{"formula": "rhombohedral Ni3O8", "sg": "R-3", "xc": "r2SCAN+U", "saturation magnetisation μ_0M_s [T]": 0.12, "spin polarisation P(E_F) [%]": 39}
{"formula": "tetragonal FeSb2O6", "sg": "P4_2/mnm", "xc": "r2SCAN", "saturation magnetisation μ_0M_s [T]": 0.47, "spin polarisation P(E_F) [%]": -85}
{"formula": "LaCu2F6", "sg": "C2/m", "xc": "r2SCAN", "saturation magnetisation μ_0M_s [T]": 0.088, "spin polarisation P(E_F) [%]": -100}
{"formula": "Sr2IrO4", "sg": "I41/acd", "xc": "r2SCAN", "saturation magnetisation μ_0M_s [T]": 0.12, "spin polarisation P(E_F) [%]": -79, "experimental value": "saturation moment per atom = 0.02 μB (weak ferromagnetic moment from spin canting, approximate)"}
{"formula": "perovskite TiGdO3", "xc": "r2SCAN+U", "saturation magnetisation μ_0M_s [T]": 1.18, "experimental value": "saturation moment per atom = 1.216 μB (single crystal, 5 K, vibrating-sample magnetometry at 9 T)"}
{"formula": "L21 InMnCu2", "xc": "r2SCAN", "saturation magnetisation μ_0M_s [T]": 0.80, "spin polarisation P(E_F) [%]": -23, "experimental value": "saturation magnetisation = 0.77 T (low temperature, T to 0 K)"}
{"formula": "triclinic TiSc3O6", "sg": "P-1", "xc": "r2SCAN+U", "saturation magnetisation μ_0M_s [T]": 0.10}
{"formula": "C15 Co2Ta", "xc": "r2SCAN", "saturation magnetisation μ_0M_s [T]": 0.95, "spin polarisation P(E_F) [%]": 28}
{"formula": "cubic VSrO3", "sg": "Pm-3m", "xc": "r2SCAN", "saturation magnetisation μ_0M_s [T]": 0.21, "spin polarisation P(E_F) [%]": 99}
{"formula": "Cu3V4S8", "sg": "Cm", "xc": "r2SCAN", "saturation magnetisation μ_0M_s [T]": 0.32, "spin polarisation P(E_F) [%]": 100}
{"formula": "VO2(M1)", "sg": "P2_1/c", "xc": "r2SCAN+U", "saturation magnetisation μ_0M_s [T]": 0.39}
{"formula": "Ba3NpF10", "sg": "Cmcm", "xc": "r2SCAN", "saturation magnetisation μ_0M_s [T]": 0.15}
{"formula": "tetragonal Ti2Ce2O5S2", "sg": "I4/mmm", "xc": "r2SCAN", "saturation magnetisation μ_0M_s [T]": 0.12, "spin polarisation P(E_F) [%]": 78}
{"formula": "MnFe4SiB2", "sg": "I4/mcm", "xc": "r2SCAN", "saturation magnetisation μ_0M_s [T]": 1.63, "spin polarisation P(E_F) [%]": -18, "experimental value": "MnFe4SiB2 (alloy, tetragonal Cr5B3 type, I4/mcm): saturation moment per atom = 1.065 μB (5 K, SQUID magnetometry)"}